Simulation summary

PBE+D3(BJ) run on Hf1 Pt1 Se4 in P2/m finished: formation energy = -0.76 eV per atom
optB88-vdW run on LaRu3Pb2 in P6/mmm, at 3 GPa finished: net magnetic moment = 0.09 μB per atom
GGA-PBEsol run on Mg1 O2 Zn1 in P-6m2, +1.6% [0001] uniaxial strain finished: static dielectric constant = 15.2
PET-OMat-S (machine-learned potential) run on Ce1 Cu2 Ge2 in I4/mmm finished: volume = 17.6 Å³ per atom
HSE06 run on In1 N4 Sc3 in P4/mmm finished: calculated band gap = 1.38 eV
PW91 run on L12 PtCu3 finished: lowest optical phonon at the zone centre (negative if imaginary) = 132.1 cm⁻¹
LDA run on Cd1 O4 Zn3 in P3m1, +4.5% [0001] uniaxial strain (remark: doubtful: the gap is so narrow that the bands may be crossed or inverted) finished: calculated band gap = 0.14 eV [measured: Cd1 O4 Zn3 (alloy, P63mc): band gap = 2.46 eV (film, near-band-edge luminescence)]
LDA run on W3MoSe8 in Imm2, +0.5% biaxial strain in the (001) plane (remark: doubtful) finished: mean electron effective mass = 0.50 electron masses